Formula; Space group; System; Method; Remark; Result; experimental value
tungsten diboride; Pmmn, no. 59; -; r²SCAN; -; "density of states within about 0.2 eV of the Fermi level 0.147 states/eV per atom; shear modulus (Hill average) 251.3 GPa; Young's modulus (Hill average) 598.2 GPa; Poisson's ratio (Hill average) 0.190; longitudinal speed of sound in a polycrystal 7.423 km/s; transverse speed of sound in a polycrystal 4.593 km/s"; -
HfAg2In; Fm-3m; -; PBEsol; -; "density of states within about 0.2 eV of the Fermi level 0.349 states/eV per atom; mean Fermi velocity 7.127 10⁵ m/s; shear modulus (Hill average) 29.09 GPa; Young's modulus (Hill average) 80.94 GPa; elastic constant C11 132.6 GPa; elastic constant C12 119.6 GPa"; -
Nb2Re3; C2/m, no. 12; -; PBEsol; -; "density of states within about 0.2 eV of the Fermi level 0.773 states/eV per atom; shear modulus (Hill average) 129.8 GPa; Young's modulus (Hill average) 340.3 GPa; Poisson's ratio (Hill average) 0.311; longitudinal speed of sound in a polycrystal 5.464 km/s; transverse speed of sound in a polycrystal 2.862 km/s"; -
La3CoSn; Pm-3m, no. 221; -; HSE06; -; density of states within about 0.2 eV of the Fermi level 0.588 states/eV per atom; -
LaNi5Al2; I4/mmm; -; optB88-vdW; -; density of states within about 0.2 eV of the Fermi level 0.419 states/eV per atom; -
Sc7In; Fm-3m; -; AM05; -; density of states within about 0.2 eV of the Fermi level 1.400 states/eV per atom; -
Mg2Hf4CN; P-3m1, no. 164; lattice parameters set to Mg2Ti4CN values; PBEsol; -; density of states within about 0.2 eV of the Fermi level 0.716 states/eV per atom; -
AlSc4Zr; P4/mmm, no. 123; -; HSE12s; -; density of states within about 0.2 eV of the Fermi level 0.974 states/eV per atom; -
Ca2Mn4PbGe3; Amm2, no. 38; lattice parameters set to Ba2Mn4PbGe3 values; r²SCAN; doubtful: it relaxed to a cell whose proportions differ from the given one's by over 8%; "density of states within about 0.2 eV of the Fermi level 0.359 states/eV per atom; spin polarisation near the Fermi level 4.39 %; largest spin moment on one atom 4.183 μB"; -
YNi3Al2; Cmmm, no. 65; -; r²SCAN-L; -; density of states within about 0.2 eV of the Fermi level 0.754 states/eV per atom; -
TaRhIr2; P4/mmm; -; PBEsol; -; "density of states within about 0.2 eV of the Fermi level 0.395 states/eV per atom; mean Fermi velocity 6.058 10⁵ m/s; shear modulus (Hill average) 207.4 GPa; Young's modulus (Hill average) 516.5 GPa; elastic constant C11 547.8 GPa; elastic constant C12 220.3 GPa"; -
Mn3Pt; P63/mmc, no. 194; lattice parameters set to Mn3Pb values; LDA; -; "density of states within about 0.2 eV of the Fermi level 0.978 states/eV per atom; spin polarisation near the Fermi level -63.11 %; largest spin moment on one atom 4.034 μB"; unstrained Mn3Pt (phase not stated): ordered moment = 3 μB (for Mn, triangular structure, neutron diffraction)
Mg6CuGa2; P-62m, no. 189; -; HSE06; -; density of states within about 0.2 eV of the Fermi level 0.319 states/eV per atom; -
B19 TiAu; Pmma; -; rVV10; -; "density of states within about 0.2 eV of the Fermi level 0.926 states/eV per atom; mean Fermi velocity 2.921 10⁵ m/s; spin polarisation near the Fermi level 23.26 %; largest spin moment on one atom 0.693 μB"; ordered moment = 0.15 μB (orthorhombic Pmma, for Ti, neutron diffraction)
LiRh2Ge; Fm-3m, no. 225; lattice parameters set to LiCu2Ge values; AM05; -; "density of states within about 0.2 eV of the Fermi level 0.249 states/eV per atom; mean Fermi velocity 8.602 10⁵ m/s"; -
AuSiP2; P-4m2; -; LDA; -; "density of states within about 0.2 eV of the Fermi level 0.381 states/eV per atom; mean Fermi velocity 4.452 10⁵ m/s; shear modulus (Hill average) 36.54 GPa; Young's modulus (Hill average) 98.47 GPa; elastic constant C11 140.8 GPa; elastic constant C12 71.96 GPa"; -
ZrSSe; R-3m, no. 166; lattice parameters set to PtSSe values; rVV10; -; density of states within about 0.2 eV of the Fermi level 0.119 states/eV per atom; -
NbW; Fd-3m, no. 227; -; MVS; -; "density of states within about 0.2 eV of the Fermi level 0.697 states/eV per atom; mean Fermi velocity 6.695 10⁵ m/s"; -
Sc2Te3; C2/c; at 2 GPa; rev-vdW-DF2; -; density of states within about 0.2 eV of the Fermi level 0.063 states/eV per atom; -
NbIr3; P63/mmc, no. 194; -; LDA; -; density of states within about 0.2 eV of the Fermi level 0.364 states/eV per atom; -
Rh3In; P63/mmc; -; r²SCAN; -; density of states within about 0.2 eV of the Fermi level 0.710 states/eV per atom; -
MoPt2Se4Te2; C2/m; -; PBEsol; -; "density of states within about 0.2 eV of the Fermi level 0.393 states/eV per atom; spin polarisation near the Fermi level 43.86 %; largest spin moment on one atom 2.422 μB"; -
TaMoVCrC2; P4mm, no. 99; +1% uniaxial deformation along [110]; LDA+SOC; -; density of states within about 0.2 eV of the Fermi level 0.546 states/eV per atom; -
iron monosilicide; Pm-3m, no. 221; 12 GPa; TM; -; "density of states within about 0.2 eV of the Fermi level 0.312 states/eV per atom; mean Fermi velocity 1.779 10⁵ m/s"; -
WC-type niobium mononitride; -; -3% (10-10) biaxial strain; r²SCAN; -; "density of states within about 0.2 eV of the Fermi level 0.095 states/eV per atom; Drude plasma energy (mean over directions) 2.113 eV; resistivity times mean free path, ρλ (mean over directions) 49.95 10⁻¹⁶ Ω m²; energy relative to the unstrained cell 48.58 meV/atom; mean in-plane stress, positive in tension -25.13 GPa"; NbN (Fm-3m): plasma energy = 9.15 eV (film, Drude-Lorentz fit to a published dielectric function)
CaAg2; Imma, no. 74; ε_biax = +3% in the (010) plane, all other strains zero; LDA; -; "density of states within about 0.2 eV of the Fermi level 0.365 states/eV per atom; energy relative to the unstrained cell 21.13 meV/atom; mean in-plane stress, positive in tension 4.832 GPa"; -
SrHg2Ge2; I4/mmm, no. 139; -; rev-vdW-DF2; -; density of states within about 0.2 eV of the Fermi level 0.358 states/eV per atom; -
CoCu2In2; P3m1, no. 156; 16 GPa; r²SCAN+SOC; -; "density of states within about 0.2 eV of the Fermi level 0.485 states/eV per atom; largest spin moment on one atom 1.325 μB; largest orbital moment on one atom, in size 0.105 μB"; -
GaInNAs; Pmn21, no. 31; -2% (001) biaxial strain; r²SCAN+SOC; -; "density of states within about 0.2 eV of the Fermi level 0.018 states/eV per atom; energy relative to the unstrained cell 6.432 meV/atom; mean in-plane stress, positive in tension -2.804 GPa"; -
Rh3PtGa2; P-3m1; on the lattice of Rh3NiGa2; LDA; -; density of states within about 0.2 eV of the Fermi level 0.503 states/eV per atom; -
LaYPtPd; Amm2, no. 38; -; HSE06; -; "density of states within about 0.2 eV of the Fermi level 0.540 states/eV per atom; mean Fermi velocity 5.279 10⁵ m/s"; -
Na2InPb; F-43m; -; LDA; -; "density of states within about 0.2 eV of the Fermi level 0.590 states/eV per atom; mean Fermi velocity 6.732 10⁵ m/s; elastic constant C11 28.24 GPa; elastic constant C12 32.46 GPa; elastic constant C44 8.87 GPa"; -